First-principles data

According to rVV10, a 2D sheet of CaBi2S4 (space group R-3m) (1L) has a cleavage energy of 0.36 J/m2.
According to HSE06, V substituting for Ta in Ta4AlS8 (space group F-43m) (6.25% V) (remark: doubtful: the cells may differ in a second way, such as a distortion that only some of them made, so their differences needn't come from the stated change) has a density of states within about 0.4 eV of the Fermi level of 0.201 states/eV per atom.
At the PBEsol level, an Y dopant on a Sc site in ScVO4 (scandium orthovanadate) (space group C2/c) (site fraction 1/4) shows a computed widest gap near the Fermi level of 2.368 eV and a computed gap between filled and empty levels of 2.368 eV. Experiment gives undoped ScVO4 (I41/amd) an optical gap of 3.49 eV (77 K, lowest band of the luminescence excitation spectrum).
According to HSE06, Al substituting for Si in Ta2MoSi2 (space group P4/mbm) (1 in 12) has a density of states within about 0.4 eV of the Fermi level of 0.433 states/eV per atom.
According to HSE06, a Bi dopant on a Sn site in Ag2SnTiS4 (space group Pmn21) (site fraction 1/4) has a computed widest gap near the Fermi level of 1.077 eV and a computed gap between filled and empty levels of 0.000 eV.
According to HSE06, BaCuBi (space group I41md) (remark: doubtful) has a computed smallest direct gap of 0.327 eV.
According to PBEsol+DMFT, Cu2MnSiS4 (space group I-42m) has a largest lasting moment of a d shell in the paramagnet of 4.790 μB and a largest instantaneous moment of a d shell of 4.812 μB.
According to rVV10, a neutral Sn vacancy in La2SnI2 (space group P-3m1) (35-atom supercell, referenced to the pure elements) (remark: doubtful) has a defect formation energy of 2.68 eV.